With r2SCAN, we obtain for a Te<sub>Sb</sub> center in ordered GaAs<sub>0.6</sub>Sb<sub>0.4</sub> [Cm] (1 in 6) an a of 7.172 Å, a b lattice parameter of 20.89 Å, a cell length c of 4.148 Å, an average distance from the dopant site to its 4 nearest neighbors of 2.731 Å and a relative change in volume per atom of 1.515 %.
Calculations on the (010) surface of MgBe<sub>2</sub>Te<sub>3</sub> [Cc] (12.6 Å film) with HSE06 yield an ionisation energy of 5.78 eV.
Calculations on an isolated sheet of Nb<sub>2</sub>Pt<sub>2</sub>Se<sub>3</sub>STe<sub>4</sub> with WC (remark: doubtful: it includes the strain energy of another functional's geometry) yield a formation energy from the elements of -0.43 eV atom⁻¹.
With HSE06, we obtain for a v<sub>Sn</sub><sup>0</sup> center in Sn<sub>2</sub>Ge<sub>3</sub>SiN<sub>8</sub> [Imm2] (28-atom cell, from the pure elements) (remark: doubtful: it includes the strain energy of another functional's geometry) an energy of formation of 6.92 eV.
Calculations on Fe6Co6NiPd [Amm2] with EAM (force field) yield a VRH shear modulus G of 60.86 GPa, an isotropic Young's modulus in the Voigt–Reuss–Hill (VRH) scheme of 164.1 GPa, a highest Gamma-point phonon wavenumber of the calculated cell of 320.5 cm⁻¹, a ΔH<sub>mix</sub> relative to Fe<sub>3</sub>Co<sub>3</sub>Pd (I4mm) and Fe<sub>3</sub>Co<sub>3</sub>Ni (I4mm) of 4.829 meV per atom, a Poisson's ratio (Hill) of 0.348 and a longitudinal sound speed in the polycrystalline material of 5.470 km/s.
With PBEsol+DMFT, we obtain for Y<sub>3</sub>IrNi<sub>2</sub>Al<sub>3</sub> [P-62m] a largest local d moment surviving at long times in the paramagnet of 0.048 μB, a max. d-shell μ<sub>inst</sub> of 0.998 μB and a m*/m<sub>band</sub> of 1.051.
With r2SCAN, we obtain for a W<sub>Nb</sub><sup>0</sup> center in TaNb<sub>2</sub>WSe<sub>8</sub> [Imm2] (24-atom cell, from the pure elements) (remark: doubtful: it includes the strain energy of another functional's geometry) an energy of formation of 1.06 eV.
Calculations on a v<sub>S</sub><sup>0</sup> center in Y<sub>2</sub>SSe<sub>2</sub> [Cmcm] (30-atom cell, from the pure elements) with PET-OMat-S (machine-learned potential) yield an energy of formation of 4.20 eV.
Calculations on the (10-11) surface of Li<sub>2</sub>SrAg<sub>2</sub>P<sub>2</sub> [R-3m] (11.0 Å film) with MS-B86bl yield an ionisation energy of 3.37 eV.
Calculations on vanadium on the Si site in hexagonal tungsten disilicide (1 in 18) with r2SCAN yield a total magnetic moment per cell of 1.099 μB and a max. atomic spin moment m<sub>s</sub> of 1.309 μB.
As measured, Al (Fm-3m) has a volume of 16.60 Å³/atom (diffraction). Calculations on hcp Al [P63/mmc] with PET-MAD-S 1.6 (machine-learned potential) yield a V/N of 16.0 Å³ per atom.
With r2SCAN, we obtain for Nb4AsP3 [Pmm2] an a of 3.363 Å, a b lattice parameter of 6.736 Å and a cell length c of 11.55 Å.